DFT results

At the B3LYP level, cubic K₂SrNiN₆O₁₂ (Fm-3) (at 4.5 GPa) shows a magnetic moment per atom of 0.1 μ_B/atom. According to PBE, filled skutterudite LaFe₄P₁₂ (-1.6% uniaxial strain along [111]) has an average DOS within approximately ±0.4 eV of the Fermi level of 0.305 states/eV per atom, a ΔE vs. the undeformed cell of 3.227 meV/atom and a tension-positive uniaxial stress of -4.532 GPa. According to PBEsol, ZrTiSe4 (P-4m2) (on the lattice of ZrSnSe4) has a computed bandgap of 0.0 eV. At the PBEsol level, hexagonal titanium monosulfide (TiS) (P6₃/mmc) shows an average DOS within approximately ±0.2 eV of the Fermi level of 0.556 states/eV per atom. At the PBE level, monoclinic Hg₂ZnTe₃ (C2) shows a Debye temperature from elastic constants of 125.3 K. In the lab, unstrained CaCo2P2 (I4/mmm) shows an ordered moment of 0.35 μB (single crystal, for Co, 4.2 K, zero-field 59Co NMR). At the PBE level, tetragonal CaCo₂P₂ (I4/mmm) (on the lattice of LaCo2P2) shows an average DOS within approximately ±0.2 eV of the Fermi level of 0.655 states/eV per atom, a spin polarization near E_F of 30.34 %, a largest local magnetic moment (spin contribution) of 0.399 μB, a direction-averaged Drude plasma frequency of 4.101 eV, a basal-plane Drude plasma energy ħω_p of 4.441 eV and a c-axis unscreened plasma energy of 3.318 eV. According to PBE+D3(BJ), rhombohedral ordered WSe₀.₂₅S₁.₇₅ (R3m) has an atomic volume of 18 Å3/atom. According to PBE, monoclinic Bi₅SbAs₆ (Cm) has an average DOS within approximately ±0.4 eV of the Fermi level of 0.176 states/eV per atom.